[PET-MAD-S 1.6 (machine-learned potential)] Y3Ir2Ga9 (C2/m), Si substituting for Ga (8-fold site), 1 in 18: substitution energy = 0.22 eV
[PBEsol+U] Rb2PuCl6 (P-3m1), Bi substituting for Pu, 25% Bi (remark: doubtful: the moment doesn't fit the electron count, so bands are partly filled on this k-mesh): net spin moment of the cell = 12.49 μB, largest spin moment on one atom = 3.972 μB
[SevenNet-l3i5 (machine-learned potential)] Li2SiO3 (Cmc21): volume = 10.2 Å³ per atom [experiment: volume = 9.83 Å³/atom (298 K, diffraction)]
[PET-OMat-S (machine-learned potential)] Ga2AlPAs2 (Imm2): elastic Debye temperature = 364.3 K
[DFT-r2SCAN] Y2AgCu4Ga3 (P-4m2): density of states within about 0.4 eV of the Fermi level = 0.502 states/eV per atom
[HISS] YCuIn (P-62m), (10-10) surface, 19.3 Å slab: work function = 3.39 eV
[MS-B86bl] KYRuH6 (F-43m), Sr replacing K (Sr(K)), substitution level 1/8 (remark: doubtful: the moment doesn't fit the electron count, so bands are partly filled on this k-mesh): net spin moment of the cell = 0.778 μB, largest spin moment on one atom = 0.051 μB
[DFT-r2SCAN] HfNiSi2 (P4/nmm), (100) surface, 11.0 Å film: density of states within about 0.2 eV of the Fermi level = 0.510 states/eV per atom
[DFT-PBEsol] Sc2Pt5Zn, (100) thin film, with a thickness of about 8 Å, orientation given in the ordered crystal's own axes: lattice constant a = 3.999 Å, lattice constant b = 11.04 Å, mean distance to the nearest neighbour = 2.620 Å, height between the outermost atoms = 7.612 Å
[DFT-PBEsol] Mg2Cd3STe4 (Cm): formation energy = -0.63 eV per atom
[MACE-MPA-0 (machine-learned potential)] Y3Pt2Ni (P21/m) (remark: without LO-TO splitting): highest zone-center phonon frequency = 159 cm⁻¹
[SOGGA] Y4RhNi (C2/c), (001) surface, 10.1 Å slab: density of states within about 0.2 eV of the Fermi level = 1.000 states/eV per atom
[DFT-r2SCAN] FeAl3 (P42/mnm), (001) surface, 12.6 Å film: electron affinity = 3.77 eV
[DFT-r2SCAN] MoRu7Co2 (Cm), neutral Ru vacancy defect (Vac(Ru)) (site 7 of 7), 30-atom supercell: density of states within about 0.4 eV of the Fermi level = 1.043 states/eV per atom
[HISS+SOC] Cs2PbBr4 (C2/m): computed smallest direct gap = 3.659 eV, hole mass (harmonic mean over directions) = 1.874 m_e
[rVV10] Ag2InNiF8 (P2/m): density of states within about 0.4 eV of the Fermi level = 0.510 states/eV per atom, spin polarisation near the Fermi level = 14.54 %, largest spin moment on one atom = 1.216 μB